First-principles data

Q: What does r²SCAN give for Al5PtCo (Cm)?
A: The average DOS within approximately ±0.2 eV of the Fermi level is 0.351 states/eV per atom.

Q: What does GGA-PBEsol give for Ag3AsSe3 (R3c) (+1% biaxial strain in the (0001) plane)?
A: The harmonic mean of the directional hole effective masses is 0.345 m_e, the ΔE vs. the undeformed cell is 0.725 meV per atom and the average in-plane stress (σ_xx + σ_yy)/2 (tensile > 0) is 0.561 GPa.

Task: estimate the AM05 result for MnSn3Te4 (Pm-3m).
Answer: highest spin moment of any atom 4.281 μB

Task: estimate the DFT-LDA result for Pb3Y (Pm-3m).
Answer: bulk modulus B_0 62 GPa

Q: What does rSCAN give for an isolated sheet of GeBiSbSe4 (remark: doubtful)?
A: The ionisation energy is 5.1 eV.

Task: estimate the PBE0 result for GaAl3O6 (R3).
Answer: calculated band gap 7.5 eV
Experimentally, GaAl3O6 (alloy, R-3c) has a band gap of 7.88 eV (film, XPS energy-loss onset).

Task: estimate the PBE+D3 result for Zn2CdMgTe4 (P-4m2).
Answer: ΔH_f -0.4 eV atom⁻¹

Q: What does GGA-PBEsol give for TaSF2 (P4/mmm) (-1% biaxial strain in the (001) plane)?
A: The out-of-plane strain ε_⊥ for the (001) orientation is 0.112 %.

Task: estimate the GGA-PBEsol result for an isolated sheet of MoWSe4 (remark: without LO-TO splitting).
Answer: highest optical phonon frequency at Γ 344 1/cm

Task: estimate the PET-MAD-S 1.6 (machine-learned potential) result for RbTi2CP (P4mm).
Answer: elastic constant C44 6.04 GPa

Task: estimate the DFT-LDA result for InNaSTe (Pmm2) (on the lattice of NaBiSTe).
Answer: calculated band gap 0.0 eV

Task: estimate the revTPSS result for beta-SrSi2 (I41/amd) (+1.5% biaxial strain in the (001) plane, other dimensions held).
Answer: average DOS within approximately ±0.2 eV of the Fermi level 0.284 states/eV per atom